We ran r²SCAN on a (1 3 0)-oriented Ti3CSb surface in Cmcm, No. 63 and found that its molecular H2 adsorption energy (DFT, r2SCAN) is -0.39 eV.
When a (1 0 0)-oriented La3Au3Sb4 surface in I-43d, No. 220 is calculated with r²SCAN, the surface energy γ is 1.0 J m⁻².
When AgGa3P2Te2 in P-4m2, No. 115 is calculated with HSE06, the computed smallest direct band-gap energy Eg,dir is 1.06 eV and the computed Eg^SOC is 0.93 eV.
We ran HSE06 on lanthanum oxytelluride in I4/mmm, No. 139 and found that its computed energy band gap is 2.8 eV.
When Magnéli phase V6O11 is calculated with r2SCAN+U+rVV10, the highest magnetic moment on any atom is 1.38 Bohr magnetons, the magnetisation μ0M is 0.55 T and the energetic preference for ferromagnetism over the lowest-lying alternative ordering is 5 meV per magnetic atom.
When a (0001)-oriented In3Te4 surface in R-3m, No. 166 is calculated with RPBE, the RPBE-calculated adsorption energy E_ads for CO is -0.01 eV, the RPBE-calculated adsorption energy E_ads for COOH is 0.71 eV and the E_ads(CO) − E_ads(COOH) (RPBE) is -0.72 eV.
When ordered GeTe0.5Se0.5 in Pmc21, No. 26 is calculated with r2SCAN+D4, the shear elastic modulus is 16 GPa and the elastic modulus is 39 GPa.
When CuNb4Te2Se6 in C2/m is calculated with r2SCAN+D4, the highest magnetic moment on any atom is 0.22 Bohr magnetons, the magnetisation μ0M is 0.00 T, the magnitude of the spin polarization at the Fermi level is 0.00 % and the energetic preference for ferromagnetism over the lowest-lying alternative ordering is -5 meV per magnetic atom.
When Bi2W3O10(TeO3)2 in C2/c, No. 15 is calculated with DD-r2SCANH with spin-orbit coupling, the DD-r²SCANH direct–fundamental gap difference Eg,dir − Eg is 0.05 eV.
When CuSn12Si16P3 in P1, No. 1 (start: HSE06) is calculated with G0W0@HSE06, the minimum direct G0W0 band gap (HSE06 starting point) is 0.42 eV and the minimum direct gap minus fundamental gap (G0W0 on HSE06) is 0.05 eV.
When CaMo2O4 in I-4m2 is calculated with r²SCAN, the D_calc is 6.02 g cm⁻³, the energy relative to competing phases is 172 meV/atom and the atomisation energy per atom is 5.73 eV/atom.
We ran r²SCAN on the (201) surface of V6IrGa in Pm-3 and found that its work function φ is 4.4 eV.
We ran r²SCAN on PdZr15O32 in P1, No. 1 and found that its magnetic moment is 0.0 Bohr magnetons per atom.
When Mn6AlGe in Cmmm, No. 65 is calculated with r²SCAN, the cell volume per atom is 13 Å³ per atom.
We ran HSE06 with spin-orbit coupling on BiZrO4 in P-1, No. 2 and found that its computed energy band gap is 2.3 eV.
When CoGa2Se4 in P-3m1, No. 164 is calculated with r2SCAN+rVV10, the D_calc is 5.52 g cm⁻³, the energy relative to competing phases is 33 meV/atom, the atomisation energy per atom is 3.68 eV/atom and the electronic density of states at the Fermi level N(EF) is 0.17 per eV per atom.
When a (3 1 0)-oriented FeNi5 surface in C2/m, No. 12 is calculated with r²SCAN, the surface energy γ is 2.2 J m⁻².
When Ba2WO5 in Pnma is calculated with HSE06, the computed energy band gap is 4.3 eV. Experimentally, it has a band gap of 3.9 eV (powder, UV-vis diffuse reflectance).
We ran HSE06 on Ca3AuN in Pnma and found that its computed energy band gap is 0.0 eV.
When TlSr8Cu15O16 in C2/m, No. 12 is calculated with HSEsol, the computed energy band gap is 2.2 eV.
We ran r2SCAN, from the Fermi surface on FeB-type LaCu and found that its ⟨ωp⟩ is 2.47 eV.
When Fe on In's site in Ag2In2SiS6 in Cc is calculated with the study of a defect in DD-RSH-CAM (with r2SCAN's lattice and size correction), the DD-RSH-CAM acceptor ionisation energy of the defect, measured from the valence band edge is 1.32 eV and the DD-RSH-CAM energy separation between the deepest defect level and the nearer of the VBM and CBM is 1.32 eV.
When a (2 1 -1)-oriented SrP2 surface in P21/c, No. 14 is calculated with r²SCAN, the surface energy γ is 0.7 J m⁻².
We ran r²SCAN on GaAlAsP in R3m and found that its shear elastic modulus is 50 GPa and its elastic modulus is 124 GPa.
We ran r2SCAN, of the electrons alone, at long wavelengths on SmBiO4 in C2/c, No. 15 and found that its birefringence Δn is 0.184 and its index of refraction (n) is 2.301.
We ran the study of a defect (r2SCAN+rVV10, against HSE06's band edges) on Mg on In's site in InGa2As3 in Cc and found that its energy of formation of the defect with the Fermi energy at the gap centre, in the growth limit that favours it is 0.35 eV and its defect formation energy at mid-gap on the lowest-energy site under the most favorable growth conditions is 0.35 eV.
We ran r2SCAN+rVV10 on MgCdSn2Sb4 in I-4, No. 82 and found that its cell volume per atom is 34 Å³ per atom.
We ran RPBE on a (1 0 3)-oriented TmNi2P2 surface in I4/mmm, No. 139 and found that its ΔE_O (RPBE) is -0.76 eV, its ΔE_N (RPBE) is -0.18 eV and its RPBE adsorption energy difference E_ads(N) − E_ads(O) is 0.583 eV.
When a (3 0 1)-oriented FeCo8 surface in I4/mmm, No. 139 is calculated with r²SCAN, the surface energy γ is 2.4 J m⁻².
When ThRh3B in Pm-3m, No. 221 is calculated with r²SCAN, the enthalpy of formation is -0.9 eV/atom.
When AgSbSe in Pnma, No. 62 is calculated with r²SCAN, the bulk modulus B is 43 GPa.
We ran r²SCAN on Ca2Zn6Ge3 in P-62m, No. 189 and found that its enthalpy of formation is -0.4 eV/atom.